MS1 predicts that RuPdNi₂Ge₂ [P4mm] has a calculated energy gap of 0.00 eV.
DFT-HSE06 gives MgZr₂Ti [P4/mmm] (remark: without LO-TO splitting) a highest Γ-point phonon frequency of 260 cm⁻¹.
r2SCAN+D3(BJ)-ATM predicts that YSeO₃F [P2₁/m] (uniaxially strained by -0.75% along [100]) has a strain energy Es of 0.466 meV/atom and a uniaxial stress (+ tensile, − compressive) of -1.199 GPa.
vdW-DF-cx predicts that Cs₂LiInCl₆ [P3̄m1] (uniaxially strained by +1.5% along [11̄00]) has an atomic volume of 28.4 Å^3/atom. When unstrained Cs2LiInCl6 (R-3m) is measured, the volume is 28.02 Å³/atom (diffraction).
DFT-r2SCAN gives Mg₂STe [R3m] an a of 4.269 Å, a cell parameter along the c axis of 21.10 Å, a ρ of 3.115 g cm⁻³, an average nearest-neighbor distance of 2.539 Å, a distance from tellurium to the closest atom in its first coordination shell of 2.717 Å and a maximum first-shell Te–neighbour separation r_max of 2.785 Å.
DFT-PBEsol predicts that Mg₃ZnGe₂O₈ [R3̄m] has a low-frequency dielectric constant of 9.8.
r2SCAN-L predicts that Sr₂Ca₂Sb₂S [I4/mmm] has a mh* (harmonic average over directions) of 0.428 mₑ.
DFT-PBEsol predicts that Ru4NiPdAl4 [Amm2] (-0.5% uniaxial strain along [001]) has an electronic density of states near the Fermi level (within about 0.2 eV) of 1.088 states/eV per atom, a strain energy Es of 0.113 meV/atom and a uniaxial stress (+ tensile, − compressive) of -0.646 GPa.
DFT-PBEsol predicts that Ga₃BN₂P₂ [P3m1] (constrained to the Al₃BN₂P₂ lattice) has an electronic density of states near the Fermi level (within about 0.2 eV) of 0.060 states/eV per atom.
DFT-PBEsol predicts that GdCuO₂ [P6₃/mmc] ((0001) in-plane biaxial strain of -1%) has an atomic volume of 15.5 Å^3/atom.
HSE06+D3 predicts that montroydite (HgO) [Pnma] (+1.12% shear strain between [100] and [001]) (remark: without LO-TO splitting) has a highest Γ-point phonon frequency of 620 cm⁻¹.
DFT-r2SCAN predicts that HgYOSe [C2] (remark: doubtful) has a bulk elastic modulus of 40 GPa.